First-principles data

| Crystal | Symmetry | System | measured | Functional | Remark | Result |
|---|---|---|---|---|---|---|
| Cs9Ni8O17 | Imm2 | - | - | r2SCAN+U | - | theoretical density 4.23 g/cm³; energy above the lowest-energy combination of other phases 28 meV per atom |
| Ni3Mn4F14 (nickel manganese fluoride) | C2/m, no. 12 | - | - | r2SCAN+U | - | theoretical density 4.37 g/cm³ |
| ZnFeVO4 (zinc iron vanadium oxide) | Imma, no. 74 | - | - | r2SCAN+U | - | magnetic moment per atom 0.43 μB per atom |
| ordered NbI2.5Br1.5 | P1, no. 1 | gap: HSE06, wavelength: 589, thickness: 500 | - | r2SCAN+D4 with independent particles and HSE06's gap, where absorption reaches 1 per μm | - | threshold energy hν for an absorption coefficient of 1 per micron 1.53 eV |
| Eu2AlF7 | P-1 | - | - | DFT-PBE | - | theoretical density 5.21 g/cm³; energy above the lowest-energy combination of other phases 36 meV per atom; cohesive energy Ec 5.18 eV per atom |
| Li4OsO5 | P-1 | - | - | DFT-r2SCAN | - | computed smallest direct gap 0.25 eV |
| SrMnF6 | Fm-3m | - | - | r2SCAN+U | - | magnetic moment per atom 0.00 μB per atom |
| SrAlBO4 | Cc | - | - | DFT-PBE | - | theoretical density 3.73 g/cm³; cohesive energy Ec 6.23 eV per atom |
| Au2Rb2P2Se6 | C2/m, no. 12 | - | - | optB86b-vdW | - | theoretical density 5.47 g/cm³; energy above the lowest-energy combination of other phases -22 meV per atom |
| Mg2RbPS | I4mm, no. 107 | - | - | DFT-r2SCAN | - | magnetic moment per atom 0.00 μB per atom |
| scheelite-type NbDyO4 | - | - | NbDyO4 (C2/c): optical gap 4.93 eV (from a fit with excitons, not a Tauc plot, at room temperature, by diffuse reflectance, on a powder) | DFT-r2SCAN | 4f levels left out | computed smallest direct gap 4.50 eV |
| Nb2SbN2 | I4/mmm | - | - | r2SCAN+rVV10 | - | theoretical density 7.73 g/cm³; energy above the lowest-energy combination of other phases 379 meV per atom; cohesive energy Ec 5.94 eV per atom; N(EF) 0.37 per eV per atom |